Calculated properties

[vdW-DF] rhombohedral SrAl2TiO6 (R32): volume = 10.8 Å³ per atom
[MACE-MPA-0 (machine-learned potential)] PbGeZrTiO6 (Pmm2) (remark: doubtful: it relaxed to a cell whose proportions differ from the given one's by over 8%): volume = 14.7 Å³ per atom
[SevenNet-l3i5 (machine-learned potential)] orthorhombic Na3AgS2 (Ibam), biaxial ε∥ = -0.5%, (001) plane: volume = 23.6 Å³ per atom [expt.: unstrained Na3AgS2 (Ibam): volume 23.06 Å³/atom (diffraction)]
[r²SCAN] D022 niobium trialuminide (I4/mmm): volume = 15.8 Å³ per atom
[r²SCAN] beta-titanium: volume = 17.2 Å³ per atom [expt.: volume 17.68 Å³/atom (298 K, diffraction)]
[LDA] SnHfO4 (Cmmm): volume = 12.0 Å³ per atom
[rigid-ion Morse (force field)] orthorhombic Mg3ZnO4 (Cmmm), uniaxial strain ∥ [100]: +1%: volume = 9.5 Å³ per atom
[GGA-PBEsol] tetragonal NaAlSi (P4/nmm), biaxial ε∥ = +0.75%, (001) plane: volume = 20.7 Å³ per atom [expt.: unstrained NaAlSi (P4/nmm): volume 21.03 Å³/atom (diffraction)]
[PBE+D3] cubic SnSi3C4 (P-43m), uniaxial strain ∥ [111]: -3.6%: volume = 11.4 Å³ per atom
[GGA-PBE] Cu2SSe (P3m1): volume = 18.7 Å³ per atom
[GGA-PBE] AgBiO2 (Pmc21): volume = 16.8 Å³ per atom
[MACE-MPA-0 (machine-learned potential)] Ag2S (Cmcm), +1.2% biaxial strain in the (100) plane (remark: doubtful: it relaxed to a cell whose proportions differ from the given one's by over 8%): volume = 23.4 Å³ per atom [expt.: unstrained Ag2S (P21/c): volume 18.95 Å³/atom (diffraction)]
[GGA-PBEsol] monoclinic PbSi7 (Pm): volume = 21.9 Å³ per atom
[GGA-PBEsol] rhombohedral CaFe2HfO6 (R32), P = 6 GPa: volume = 9.4 Å³ per atom
[PET-OMat-S (machine-learned potential)] tetragonal Rb3TaSe4 (I-42m): volume = 46.9 Å³ per atom
[rigid-ion Morse (force field)] trigonal BaSr2Ti3O9 (P-3m1): volume = 12.3 Å³ per atom
[GGA-PBE] orthorhombic Sr2ZnP2 (Ibam): volume = 25.4 Å³ per atom
[r²SCAN] rhombohedral LiTaSe3 (R-3c): volume = 22.5 Å³ per atom
[PET-OMAD-S (machine-learned potential)] Ta3C2Si (P-3m1): volume = 12.8 Å³ per atom
[PET-OMat-S+D3(BJ) (machine-learned potential)] rhombohedral Sc3In2N5 (R-3m), uniaxial strain ∥ [0001]: -2.4%: volume = 11.6 Å³ per atom
[PBE+D3(BJ)] monoclinic SnHfS2Se2 (P2/m): volume = 23.6 Å³ per atom
[RPBE+D3] 3C-gallium(III) phosphide: volume = 21.1 Å³ per atom [expt.: volume 20.24 Å³/atom (diffraction)]
[r²SCAN] rhombohedral Ga5AlN6 (R3): volume = 11.3 Å³ per atom
[PBE+D3(BJ)] monoclinic SnSiO4 (P2): volume = 14.8 Å³ per atom